Calculated properties

formula; space group; system; functional; remark; result; experiment
ordered Ge₀.₈₇₅Si₀.₁₂₅; Pmn2₁; -; r2SCAN meta-GGA; -; "shear modulus (Hill average) 57.58 GPa; Young's modulus (Hill average) 137.6 GPa; Poisson's ratio (Hill average) 0.194; Vickers hardness (empirical estimate) 8.695 GPa; longitudinal speed of sound in a polycrystal 5.526 km/s"; -
InCuS₂; P3m1; -; WC; -; volume 19.2 Å³ per atom; InCuS2 (I-42d): volume = 21.04 Å³/atom (diffraction)
TiVCo2Si2; Pmn21; -1.5% biaxial strain in the (001) plane; DFT (PBE); -; "longest distance from V to its first shell of neighbours 2.802 Å; strain normal to the (001) plane 1.209 %"; -
ordered W₀.₅Mo₀.₅S₂; P6̄m2; biaxially strained by -1.2% in the (0001) plane; vdW-DF; -; volume 19.4 Å³ per atom; -
ordered In₀.₄Ga₀.₆P₀.₈As₀.₂; Imm2; -; GFN1-xTB (tight binding); -; bulk modulus 70 GPa; -
BaSrTi2O6; P4/mmm; P4/mmm order with 67% unlike pairs; rigid-ion Morse (force field); -; volume 12.4 Å³ per atom; -
Er6Co2Sn; Immm; -; DFT (PBE); -; "lattice constant a 9.383 Å; lattice constant b 9.494 Å; lattice constant c 9.863 Å"; -
BaAg₂As₂; I4/mmm; -; PET-MAD-S 1.6 (machine-learned potential); -; volume 23.5 Å³ per atom; volume = 23.02 Å³/atom (295 K, diffraction)
InAlO3; R3c; +1.5% biaxial strain in the (0001) plane; DFT (PBE); -; calculated smallest direct gap 2.125 eV; -
defect chalcopyrite zinc thiogallate; -; -; PBEsol+D3(BJ); -; volume 19.8 Å³ per atom; -
ZrTaNb2N4; P3m1; -2.4% biaxial strain in the (0001) plane; SevenNet-l3i5 (machine-learned potential); -; "energy relative to the unstrained cell 25.65 meV/atom; mean in-plane stress, positive in tension -16.61 GPa"; -
PtBiSb; R3; biaxially strained by -1% in the (0001) plane; LAK; -; density of states within about 0.4 eV of the Fermi level 0.207 states/eV per atom; -
ordered Hf₀.₅Zr₀.₅Se₂; -; 2D form; HSE06 hybrid DFT; doubtful: the step to a band edge, which was taken from another method's bands, may not hold here; calculated band gap 1.06 eV; -
kyawthuite (bismuth antimonate); -; -; DFT (PBEsol); -; volume 13.1 Å³ per atom; volume = 12.86 Å³/atom (293 K, diffraction)
ordered In₀.₂₅Ga₀.₇₅Te₀.₅Se₀.₅; P3m1; -; r2SCAN+D3(BJ); doubtful: the gap is so narrow that the bands may be inverted; hole mass (harmonic mean over directions) 0.132 m_e; -
LiCdAuSn; F4̄3m; -; PET-OMat-S (machine-learned potential); -; formation energy -0.26 eV per atom; -
tetragonal hafnia; -; -; DFT-LDA; without LO-TO splitting; highest zone-center phonon 693 cm⁻¹; HfO2 (monoclinic, P21/c): highest zone-centre phonon = 774 cm⁻¹ (highest Raman-active mode, Raman spectroscopy)
TiZrS4; R-3m; at 10 GPa; DFT (PBEsol); -; volume 15.8 Å³ per atom; -
ordered Ga₀.₆₂₅Al₀.₃₇₅P₀.₅As₀.₅; P1; fixed In₅Al₃P₄As₄ cell; DFT (PBEsol); -; calculated band gap 0.43 eV; -
ordered CdTe₀.₂₅S₀.₂₅Se₀.₅; P3m1; biaxially strained by +1.5% in the (0001) plane; DFT (PBEsol); -; volume 29.0 Å³ per atom; -
CoNi₂Si₆; Immm; biaxially strained by -1% in the (001) plane; DFT-LDA; -; "lattice constant a 3.722 Å; lattice constant b 5.269 Å; lattice constant c 11.35 Å; density 5.147 g/cm³; mean distance to the nearest neighbour 2.282 Å; shortest distance from Co to its first shell of neighbours 2.277 Å"; -
σ-Ta₂Al; -; pressure: 10 GPa; r2SCAN meta-GGA; -; volume 16.2 Å³ per atom; -
ordered Sn₀.₅Ge₀.₅Bi₂Te₄; -; 2D form, uniaxially strained by +2% along a shortest lattice vector, transverse dimensions unchanged; DFT (PBEsol); -; "mean distance to the nearest neighbour 3.026 Å; height between the outermost atoms 10.96 Å; shortest distance from Te to its first shell of neighbours 2.996 Å; longest distance from Te to its first shell of neighbours 3.283 Å"; -
CuSnS₂; P4mm; -; rev-vdW-DF2; -; "density 5.062 g/cm³; mean distance to the nearest neighbour 2.445 Å; lattice constant a 4.653 Å; mean distance from the Cu site to its 4 nearest neighbours 2.331 Å"; -
LiNbO3-type magnesium metasilicate; -; -; RPBE; -; electron effective mass 0.44 electron masses; -
ordered Cd₁.₅Mg₀.₅SnO₃; P4mm; -; rVV10; -; volume 16.8 Å³ per atom; -
CaTaO₃; Pm3̄m; -; DFT (PBEsol); -; Poisson's ratio (Hill average) 0.369; -
MnRh2O4; Fd-3m; -; DFT (PBE); -; magnetic moment 0.00 μB per atom; -
zirconium tetrachloride (ZrCl₄); P2/c; -; DFT-LDA; -; calculated smallest direct gap 3.255 eV; -
barium carbonate (BaCO₃); C2/m; -; DFT-LDA; -; shortest distance from Ba to another atom 2.592 Å; -
CuAu-I Ga₀.₅Al₀.₅As; -; -; PBE+D3(BJ); -; calculated band gap 1.07 eV; -
tungsten trisulfide (WS₃); P4/nmm; -; r2SCAN meta-GGA; doubtful: it relaxed to a cell whose proportions differ from the given one's by over 8%; volume 30.2 Å³ per atom; -